DFT results

| Compound | Symmetry | Case | Functional | Remark | Result | experiment |
|---|---|---|---|---|---|---|
| rhombohedral Sn2Si3CGe4 | R3m | at 2 GPa | GFN1-xTB (tight binding) | - | volume per atom 21.4 Å³/atom | - |
| tetragonal Al2YLaO6 | I-42m | at 1.5 GPa | DFT (PBEsol) | - | computed energy band gap 3.50 eV | - |
| TiW | Cmmm | - | DFT (r2SCAN) | without LO-TO splitting | highest Γ-point phonon frequency 238 1/cm | - |
| Pb3TiZr2O9 | Cmmm | at 3 GPa | DFT (PBEsol) | - | computed energy band gap 2.49 eV | - |
| hexagonal SnGe | P6_3mc | -1.2% biaxial strain in the (11-20) plane | B3PW91 | - | computed energy band gap 0.41 eV | - |
| MoSiC2 | P63mc | - | PET-OMat-S (machine-learned potential) | - | volume per atom 11.7 Å³/atom | - |
| orthorhombic NiPt3Si4 | Pmc2_1 | -1.5% biaxial strain in the (001) plane | r2SCAN+rVV10 | - | electronic density of states near the Fermi level (within about 0.4 eV) 0.247 states/eV per atom | - |
| WS2 | - | sheet, +1.5% uniaxial strain along a shortest lattice vector | rSCAN | - | strain energy 2.800 meV/atom; in-plane uniaxial stress (+ tensile, − compressive) 2.093 N/m | - |
| parkerite-type Bi2Pd3Se2 | - | +1% biaxial strain in the (010) plane | MACE-MPA-0 (machine-learned potential) | - | strain energy 1.149 meV/atom; half-trace of the in-plane stress tensor (compression negative) 0.790 GPa | - |
| orthorhombic Ca6As2Cl3Br3 | Pmmm | -1.5% biaxial strain in the (001) plane | DFT (PBEsol) | - | first-shell Br bond distance (max.) 2.905 Å; ε⊥ (normal to the (001) plane) 0.395 % | - |
| rhombohedral BiSbTe3 | R3m | - | revPBE+D3(BJ) | - | volume per atom 31.9 Å³/atom | - |
| AsScSeTe2 | R3m | - | PET-OMAD-S+D3(BJ) (machine-learned potential) | - | volume per atom 24.2 Å³/atom | - |
| BiBr | C2/m | on the lattice of BiI | PET-OMAD-S+D3(BJ) (machine-learned potential) | - | lowest zone-centre optic mode frequency (negative when imaginary) 11.63 1/cm | - |
| orthorhombic SnPdGd | Pnma | - | PBE+U | - | total magnetic moment per atom 0.00 μB/atom | - |
| A15 PbV3 | - | -1.6% uniaxial strain along [111] | DFT (PBE) | - | a-axis lattice constant 5.019 Å; crystal density 9.458 g/cm3; average distance from each atom to its closest neighbor 2.584 Å; distance from vanadium to the closest atom in its first coordination shell 2.510 Å; first-shell V bond distance (max.) 3.151 Å; mean transverse strain ε_trans 0.763 % | unstrained PbV3 (Pm-3n): a = 4.937 Å (diffraction) |
| cubic IrLiCs2C6N6 | Fm-3m | - | DFT (PBEsol) | - | volume per atom 19.1 Å³/atom | volume = 19.25 Å³/atom (diffraction) |
| trigonal Al2GaIn3N6 | P3m1 | - | PET-OMat-S (machine-learned potential) | - | volume per atom 13.5 Å³/atom | - |
| rutile VO2 | P4_2/mnm | -1% uniaxial strain along [100] | DFT (LDA) | - | total magnetic moment per atom 0.29 μB/atom | - |
| cubic SiIn | Fm-3m | - | RPBE | - | computed energy band gap 0.00 eV | - |
| LiNbO3-type TiMgO3 | - | - | DFT (PBEsol) | - | lowest zone-centre optic mode frequency (negative when imaginary) 241.6 1/cm | - |
| tetragonal Pd2EuPAs | P4mm | - | DFT (PBE) | - | crystal density 8.340 g/cm3; average distance from each atom to its closest neighbor 2.598 Å; a-axis lattice constant 4.181 Å; unit-cell edge length c 5.362 Å; average of the 16 shortest interatomic distances from the Eu site 3.302 Å | - |
| tetragonal PbMg2Ca | P4/mmm | - | DFT (PBEsol) | - | ΔEf -0.14 eV atom⁻¹ | - |
| cubic TlSr | Pm-3m | +1.2% biaxial strain in the (001) plane | DFT (PBE) | - | volume per atom 35.7 Å³/atom | unstrained TlSr (Pm-3m): volume = 32.58 Å³/atom (diffraction) |
| Nb2S5 | I4/mmm | - | DFT (PBE) | - | crystal density 2.369 g/cm3; average distance from each atom to its closest neighbor 2.336 Å; a-axis lattice constant 6.500 Å; unit-cell edge length c 11.48 Å; closest interatomic contact involving niobium 2.292 Å | - |